Simulation summary

We ran BEEF-vdW on hcp Hf [P63/mmc] and found that its compression modulus is 112 GPa. Measurements on Hf (P63/mmc) find a bulk modulus of 108.5 GPa (polycrystal average from elastic constants). When RuB2-type osmium diboride is calculated with BEEF-vdW, the compression modulus is 307 GPa. When it is measured, the bulk modulus is 365 GPa (X-ray diffraction under pressure). When Mg₇Si₄O₁₆H₂ [C2, monoclinic] is calculated with PET-OMAD, Reuss's bound at 300 K, on a structure that the potential relaxed and DFT didn't, the compression modulus is 129 GPa. In experiments on Mg1.75SiH0.5O4 (alloy, wadsleyite, Imma), the bulk modulus is 153 GPa (single crystal, hydrous; K0' fixed at 4, single-crystal X-ray diffraction). We ran r2SCANh on YIG (Y₃Fe₅O₁₂) [Ia-3d, cubic] and found that its compression modulus is 170 GPa. In experiments on it, the bulk modulus is 163.97 GPa (garnet, cubic, 293 K, adiabatic, from single-crystal elastic constants, ultrasonic pulse).